First-principles data

## SrLaPd₂As₂ [P3̄m1], (112̄0)-oriented surface, 6.5 Å film
r2SCAN meta-GGA results
calculated band gap: 0.0 eV

## HfTi₃N [Amm2]
GGA-PBEsol results
calculated band gap: 0.0 eV

## CdCl2-type MgCl₂, ultrathin sheet, 2 layers
GW (G0W0 from r2SCAN) results
remark: doubtful
calculated band gap: 9.4 eV
observed: bulk MgCl2 (R-3m): band gap = 7.5 eV (estimated from Cl K X-ray emission and absorption spectra)

## SbAlTe3 [P21/m], (010) surface, 4.0 Å film
HSE06 hybrid DFT results
calculated band gap: 2.3 eV

## YAu₄Zn₃ [R3̄m]
HSE06 hybrid DFT results
calculated band gap: 0.0 eV

## Ti₃Cu₂Al₄ [C2/m], (010)-oriented surface, 8.5 Å film
HSE06 hybrid DFT results
calculated band gap: 0.0 eV

## CaRh₂GaGe [I4mm]
GGA-PBEsol results
calculated band gap: 0.0 eV

## LaSe₂ [P2₁/c]
HISS+SOC results
calculated band gap: 1.0 eV
observed: LaSe2 (P21/c): band gap = 1.06 eV (film, optical transmission)

## CdSn3Se4 [R-3m], (10-10) surface, 3.6 Å film
HISS results
calculated band gap: 0.7 eV

## Mg2Pb3S4Se [R-3m], (11-20) surface, 4.0 Å film
HSEsol results
calculated band gap: 3.1 eV

## beta-AgI
optB88-vdW results
calculated band gap: 1.5 eV
observed: band gap = 2.8 eV

## Zr₂WTiTe₈ [C2/m]
HSE06 hybrid DFT results
calculated band gap: 0.0 eV